Cu4Ag4Ge [I4/mmm] | MS-B86bl | formation energy 0.10 eV per atom
ZnTiTa [P4/nmm] | MACE-MPA-0 (machine-learned potential) | shear modulus (Hill average) 34.84 GPa | Young's modulus (Hill average) 94.36 GPa | elastic constant C11 135.4 GPa | elastic constant C12 112.5 GPa | elastic constant C13 77.46 GPa | elastic constant C33 166.1 GPa
CoNiZnSn [I-4m2], in the CoNiZnGe lattice | HSE12s | theoretical band gap 0.00 eV
ZrTa2Rh9 [P-3m1], +1% uniaxial strain along [11-20] | DFT-r2SCAN | volume 14.7 Å³ per atom
Ba2HFI2 [P-4m2], -0.8% uniaxial strain along [110] | DFT-r2SCAN | static dielectric constant 9.2
KCaAs [P4/nmm] | PET-MAD-S 1.6 (machine-learned potential) | lowest optical phonon at the zone centre (negative if imaginary) 51.84 cm⁻¹
Nb2Co [I4/mcm] | AM05 | volume 15.1 Å³ per atom
Ba2HfPdO6 [Fm-3m] | DFT-PBEsol | lowest optical phonon at the zone centre (negative if imaginary) 119.6 cm⁻¹ | birefringence (extraordinary less ordinary index) 0.000
Hf3TiC2N2 [Cmmm] | DFT-PBEsol (remark: without LO-TO splitting) | highest zone-center phonon 722 cm⁻¹
Cu3Ga2Al [P4/mmm], in the Ni3Ga2Al lattice | DFT-r2SCAN | resistivity times mean free path, ρλ (along c) 8.953 10⁻¹⁶ Ω m²
KAgF2 [P63/mmc], +3% isotropic strain within the (11-20) plane | PET-OMat-S (machine-learned potential) | energy relative to the unstrained cell 5.912 meV/atom | mean in-plane stress, positive in tension 1.768 GPa
GaAl3N4 [P-4m2], -1.2% biaxial strain in the (001) plane | OFR2 | volume 10.6 Å³ per atom
Cs3KAg2P2 [Pm] | DFT-r2SCAN | formation energy -0.41 eV per atom
Pb2SnS3 [Pmmn] | DFT-r2SCAN | volume 26.6 Å³ per atom
Cs2BiOF5 [I4mm] | vdW-DF-cx | formation energy -2.28 eV per atom
SrPbSO6 [P312] | DFT-r2SCAN (remark: without LO-TO splitting) | highest zone-center phonon 713 cm⁻¹
MnFe2In3 [Cmmm] | r2SCAN+rVV10 | volume 16.8 Å³ per atom
ScNbO4 [C2/m], +2.4% isotropic strain within the (001) plane | SCAN+rVV10 | theoretical band gap 3.68 eV; vs observed: unstrained ScNbO4 (monoclinic wolframite-type, P2/c): band gap 4.8 eV (powder, UV-vis diffuse reflectance)
LuZnGa2 [P4/mmm] | DFT-PBEsol (remark: without LO-TO splitting) | highest zone-center phonon 192 cm⁻¹
VTiCN [P4/nmm] | MACE-MPA-0 (machine-learned potential) | elastic constant C44 137.2 GPa | Poisson's ratio (Hill average) 0.207 | longitudinal speed of sound in a polycrystal 8.680 km/s | transverse speed of sound in a polycrystal 5.278 km/s | elastic Debye temperature 819.9 K
V4WOs [Cmmm] | DFT-HSE06 | formation energy -0.35 eV per atom
CaRu2GeP [I4mm] | SCAN | formation energy -0.82 eV per atom
BaSiN2 [I-42d] | RS-DDH | theoretical band gap 3.50 eV; vs observed: BaSiN2 (Cmce): band gap 4.1 eV (powder, diffuse reflectance)
K3Ag3P2 [R-3m] | DFT-PBEsol (remark: doubtful) | static dielectric constant 13.9